| Crystal | Space group | System | Method | Remark | Calculated smallest direct gap [eV] | experiment |
|---|---|---|---|---|---|---|
| trigonal Se | P3_221, no. 154 | -2.4% biaxial strain in the (0001) plane | PBE+D3(BJ) | - | 0.249 | unstrained Se (P3221): smallest direct gap = 1.95 eV (at an unstated temperature) |
| θ-Al2O3 | C2/m, no. 12 | - | GW (G0W0@PBE) | - | 7.579 | Al2O3 (α, R-3c): band gap = 8.8 eV (300 K) |
| c-BAs | - | -1.6% biaxial strain in the (001) plane | HSE06@PBE | - | 3.962 | unstrained BAs (F-43m): smallest direct gap = 4.12 eV (298 K, ellipsometry) |
| Al3P2As | Imm2 | - | PW91 | - | 1.655 | - |
| Ge1 O8 Si3 | Pmmm, no. 47 | +2.25% shear strain between [001] and [100] | GW (G0W0@PBE) | - | 6.630 | - |
| InGaPAs | R3m | +0.75% biaxial strain in the (0001) plane | PBE | doubtful: the gap is so narrow that the bands may be crossed or inverted | 0.099 | - |
| La4 O3 Se3 | P2/m, no. 10 | - | PBEsol | - | 0.262 | - |
| 2H-CuScO2 | P63/mmc | - | HSE06 | - | 3.763 | CuScO2 (3-layer polytype, R-3m): optical gap = 3.88 eV (powder, UV-vis absorption spectra) |